Ga3Te (space group R-3m) by DFT-PBEsol => formation energy per atom 0.0 eV per atom
stannite-type Cu2CdSiTe4 by r2SCAN with spin-orbit coupling => linear-in-k spin-splitting parameter of the conduction band edge from r²SCAN 0.15 eV Å, Rashba contribution to the spin texture at the conduction band edge (r2SCAN) 0.00 %, single-axis share of the spin texture at the conduction band minimum in r²SCAN 50 %, overall weight of one spin axis in the CB-edge spin texture with the r2SCAN meta-GGA 50 %, valley splitting Δ_v of the valence band edge at the r²SCAN level 0.000 meV
InAl7N8 (space group Cm, monoclinic) by r2SCAN, of the electrons alone, at long wavelengths => optical anisotropy Δn 0.044, real part of the refractive index 2.121
HfNb2C2 (space group R-3m) by DFT-r2SCAN => volume per atom 13 Å³ per atom
Fe3Co4Al (space group P4/mmm), (113) surface by DFT-r2SCAN => surface energy 2.8 J m-2
GaCrO3 (space group R-3, rhombohedral) by HSEsol => magnetic moment per atom 0.0 μB/atom
Fe3GaGe2 (space group P6/mmm, hexagonal), (20-21)-oriented surface by DFT-r2SCAN => surface energy 1.6 J m-2
RbIrS2 (space group R-3m) by Pollmann-Büttner model on r2SCAN+rVV10, with the ions' screening => direct-exciton E_B with ionic screening included 0.0571 eV, direct exciton radius including ionic screening 13.5 angstrom
Ti3SnN (space group Cmcm, orthorhombic) by DFT-r2SCAN => phonon contribution to the resistivity at T = 300 K along the best-conducting axis 25.90 μΩ cm
Dy3Cu3Sb4 (space group I-43d, cubic) by DFT-r2SCAN => formation energy per atom -0.8 eV per atom
BaSiP2 (space group I-42d, tetragonal) by DFT-r2SCAN => magnetic moment per atom 0.0 μB/atom
Ba4SrO5 (space group R-3m, rhombohedral) by DFT-HSE06 => calculated E_g (direct) 3.46 eV
In3GaO6 (space group Ia-3, cubic) by r2SCAN+rVV10 => pressure coefficient of the mean refractive index -4.14 10⁻³ per GPa, maximum stress-optic coefficient 3.43 per TPa, maximum acousto-optic figure of merit M_2 for longitudinal waves 2.65 10⁻¹⁵ s³/kg, maximum n⁷p²/(ρv) for Brillouin scattering 79.7 10⁻⁹ m² s/kg
ScAl2CON (space group P3m1, trigonal) by rev-vdW-DF2 => volume per atom 12 Å³ per atom
Li2CdGeTe4 (space group I-42m, tetragonal) by Boltzmann equation in the hybrid HSE06 => wave-like tunneling fraction of κ_L at 300 K from the Boltzmann transport equation with HSE06 1.43 %, κ_L,max/κ_L,min at 300 K (HSE06, BTE) 1.72, κ_L along the lowest-κ direction at 300 K (HSE06, BTE) 2.51 W/mK, mean relative phonon linewidth at 300 K (BTE, HSE06) 1.65 %, κ_l,avg (HSE06, T = 300 K) 3.7 W/mK
CaFeV(P2O7)2 (space group P1, triclinic) by r2SCAN+U => formation energy per atom -2.6 eV per atom
CoSnF6 (space group R-3, rhombohedral) by Meep, on r2SCAN with the gap of HSE06 => wire grid polarizer contrast ratio at 365 nm 0.0 dB, wire-grid polarizer transmittance at 365 nm 97 %
Ba4Ta2O9 (space group P-3c1, trigonal) by G0W0@r2SCAN (with r2SCAN's spin-orbit coupling added) => calculated minimum direct band gap (G0W0+SOC) 5.76 eV, calculated G₀W₀+SOC gap difference E_g(direct) − E_g(fundamental) 0.08 eV
Ba2S3 (space group I41md, tetragonal) by a learned potential, harmonic, on a structure that the potential relaxed and DFT didn't => wavenumber of the lowest-lying q = 0 optical phonon computed with an ML potential (negative for an unstable mode) 32 cm⁻¹, ω_max(Γ) (MLIP, no LO-TO splitting) 482 cm⁻¹, lowest cell-doubling zone-boundary phonon frequency (MLIP, imaginary modes shown as negative) 17 cm⁻¹, most negative phonon frequency (MLIP, 0 if no imaginary modes) 0 cm⁻¹, upper limit of the phonon spectrum predicted by an ML potential 483 cm⁻¹, average phonon frequency from a machine-learning interatomic potential 158 cm⁻¹
MgIrIn2 (space group Cmcm, orthorhombic), (010)-oriented surface by DFT-r2SCAN => E_vac − E_F 3.1 eV
Zn2GeO4 (space group Imma) by DFT-HSE06 => magnetic moment per atom 0.0 μB/atom
KRh2P2 (space group I4/mmm, tetragonal) by DFT-r2SCAN => volume per atom 20 Å³ per atom; vs measured: volume = 19.59 Å³/atom (diffraction)
ZrSi2O6 (space group C2/c, monoclinic) by r2SCANh => calculated E_g (direct) 6.67 eV, density ρ 3.52 g cm⁻³, energy above the lowest-energy combination of other phases 59 meV/atom
BaYCd4 (space group P6/mmm, hexagonal) by DFT-r2SCAN => volume per atom 29 Å³ per atom